Calculated properties

| crystal | space group | case | lab value | theory | remark | calculated band gap [eV] |
|---|---|---|---|---|---|---|
| GaAl$_{4}$As$_{5}$ | Cm | (010)-oriented surface, film thickness 4.0 Å | - | HSE06@PBE | - | 2.58 |
| titanium monosilicide (TiSi) | Cmmm | (010)-oriented surface, film thickness 10.5 Å | bulk TiSi (Pnma): band gap = 0 eV (metallic, no gap) | WC | - | 0.00 |
| Li$_{4}$Cd$_{2}$SiGeO$_{8}$ | C2 | - | - | HSE06@PBE | - | 4.16 |
| HfNF | Pmn2$_{1}$ | (100)-oriented surface, film thickness 8.3 Å | - | PBEsol | - | 1.94 |
| alpha-germanium monosulfide | - | ultrathin sheet, 2 monolayers | GeS (Pnma): band gap = 1.6 eV (nanostructure, 60 layers, absorption edge) | HSE06@PBE | - | 2.05 |
| LaLuAl$_{2}$O$_{6}$ | R3 | - | - | PBE | doubtful | 5.09 |
| MgCd$_{2}$Zn$_{3}$O$_{6}$ | R3 | - | - | HSE06+D3(BJ) | - | 2.25 |
| YInN$_{2}$ | I4$_{1}$/amd | (001)-oriented surface, film thickness 9.3 Å | - | HSE06 | doubtful: the step to a band edge, which was taken from another method's bands, may not hold here | 0.68 |
| SnSi$_{3}$ | P3m1 | (11$\bar{2}$0)-oriented surface, H-passivated thin film, t = 4.1 Å | - | HSE03 | - | 3.22 |
| MoSeTe | P3m1 | ultrathin sheet, 2 monolayers | - | HSE06@PBE | - | 1.23 |
| thortveitite (Sc2Si2O7) | C2/m | - | - | MS2 | - | 5.10 |
| magnesium bromide (MgBr$_{2}$) | - | ultrathin sheet | - | PW91 | - | 4.78 |
| OsSbSe | P21/c | - | - | PBE | - | 1.18 |
| W$_{2}$MoTe$_{3}$SSe$_{2}$ | - | ultrathin sheet | - | HSE06@PBE | - | 1.68 |
| Heusler Ru2TiSn | Fm-3m | (110) surface, 8.8 Å film | - | r2SCAN+rVV10 | - | 0.00 |
| B2 ScRh | Pm-3m | - | band gap = 0 eV (CsCl type, a metal, no gap) | HSE06 | - | 0.00 |
| BaCd$_{2}$Sb$_{2}$ | - | (10$\bar{1}$1) thin film, ca. 7 Å thick, in the ordered crystal's own setting, outermost Ba sites occupied by Ca | - | PBEsol | - | 0.65 |
| zinc-blende tin carbide | - | (110)-oriented surface, H-passivated thin film, t = 5.3 Å | - | r2SCAN | - | 2.58 |
| CoAgAl2 | P4/mmm | - | - | PBE | - | 0.00 |
| Hf$_{2}$ZrS$_{6}$ | C2/m | - | - | PBE+D3(BJ) | - | 0.76 |
| baddeleyite-type TiO2 | P21/c | - | TiO2 (anatase, I41/amd): band gap = 3.2 eV (bulk) | HSE06 | - | 3.77 |
| Mo$_{3}$CrN$_{4}$ | P$\bar{3}$m1 | - | - | PBE | doubtful | 0.00 |
| t-hafnium oxide | - | (100)-oriented surface, film thickness 10.7 Å | bulk HfO2 (phase not stated): band gap = 5.9 eV | PBE0@PBE | - | 6.29 |
| rhombohedral lithium niobate | R3c | - | optical gap = 3.8 eV (optical absorption) | r2SCAN | - | 3.88 |
| RuNiAl$_{2}$ | - | (110) thin film, thickness ≈ 10 Å, Co substituted for the outermost Al | - | r2SCAN | - | 0.00 |
| yttrium fluoride (YF$_{3}$) | P$\bar{3}$m1 | (10$\bar{1}$0)-oriented surface, film thickness 6.8 Å | - | PBE0@PBE | - | 10.12 |
| BaZn$_{2}$Sn$_{2}$ | P4/nmm | - | - | PBEsol | - | 0.00 |
| InGaSb$_{2}$ | - | (11$\bar{2}$0) thin film, thickness ≈ 9 Å, P substituted for the outermost Sb | - | PBE | - | 1.10 |
| orthorhombic magnesium silicon nitride | - | (010)-oriented surface, film thickness 6.5 Å | bulk MgSiN2 (wurtzite-type superstructure, orthorhombic, Pna21): band gap = 5.6 eV (powder, X-ray absorption and emission spectroscopy) | HSE06@PBE | - | 3.90 |
| Ga$_{2}$SeS | R3m | ultrathin sheet, 3 monolayers | - | LDA | - | 1.19 |
| RbAuI$_{3}$ | C2/m | (100)-oriented surface, film thickness 11.7 Å | bulk RbAuI3 (distorted double perovskite, monoclinic, C2/m): band gap = 1.11 eV (powder absorption spectroscopy) | r2SCAN | - | 0.90 |
| VCoSi | Pnma | (010)-oriented surface, film thickness 5.3 Å | - | PBE | - | 0.00 |